According to r2SCAN, Sr₂AuCu (P2₁/m) has a V/N of 28.8 A^3/atom.

According to MACE-MPA-0 (machine-learned potential), Ta₃W₂C₅ (Immm) has a V/N of 10.9 A^3/atom.

At the MACE-MPA-0 (machine-learned potential) level, Zr₂BiO₂ (I4/mmm) shows a V/N of 16.4 A^3/atom.

According to PBEsol, Rh₃In₄ (R3̄m) has a V/N of 18.0 A^3/atom.

At the PET-MAD-S 1.6 (machine-learned potential) level, CdZn₄SSe₄ (I4̄m2) shows a V/N of 23.2 A^3/atom.

At the PBEsol level, ordered Sn₀.₆Si₀.₃Ge₀.₁ (Imm2) shows a V/N of 28.6 A^3/atom.

According to HSE06, Ag₂GeSTe₂ (Cmc2₁) has a V/N of 28.2 A^3/atom.

In the lab, Po (R-3m) shows a volume of 36.61 Å³/atom (diffraction). According to PBEsol, Po (R3̄m) has a V/N of 35.7 A^3/atom.

When WO3 (P21/c) is measured, the volume is 13.24 Å³/atom (diffraction). According to SevenNet-l3i5 (machine-learned potential), WO3 (R-3c) has a V/N of 14.3 A^3/atom.

In the lab, CuCN2 (Cmcm) shows a volume of 10.86 Å³/atom (diffraction). According to r2SCAN+D3(BJ), CuCN₂ (Cmcm) has a V/N of 10.5 A^3/atom.

According to PBEsol, RhPt3 (Fmmm) has a V/N of 14.6 A^3/atom.

At the LDA level, Y2O2BrI (P4mm) shows a V/N of 20.6 A^3/atom.

When RbPO3 (P21/c) is measured, the volume is 16.50 Å³/atom (diffraction). At the r2SCAN level, RbPO₃ (P2₁/c) shows a V/N of 16.6 A^3/atom.

At the r2SCAN level, YS₂ (C2/m) shows a V/N of 23.0 A^3/atom.

According to PET-OMat-S (machine-learned potential), Nb₂W₂Mo₃ (C2/m) has a V/N of 16.5 A^3/atom.

At the PET-OMat-S (machine-learned potential) level, VPt₈ (I4/mmm) shows a V/N of 15.3 A^3/atom.